Simulation summary

ScN (scandium nitride) (P$\bar{6}$m2, hexagonal) was studied in DFT (r2SCAN), where its calculated E$_{g}$^dir equals 0.175 eV. When ScN (rock-salt, Fm-3m) is measured, the smallest direct gap is 2.1 eV. A nanosheet of ZrHf$_{2}$S$_{6}$ (+1.5% biaxial strain in its plane) was studied in DFT (PBEsol), where its calculated E$_{g}$^dir equals 1.302 eV. cubic perovskite lead metastannate was studied in GW (G0W0@PBE), where its calculated E$_{g}$^dir equals 3.279 eV. Experiment gives PbSnO3 (Fd-3m) a band gap of 2.8 eV (powder, UV-vis diffuse reflectance). K$_{3}$TeF (Pm$\bar{3}$m, cubic) was studied in PBE+D3 (remark: doubtful), where its calculated E$_{g}$^dir equals 2.514 eV.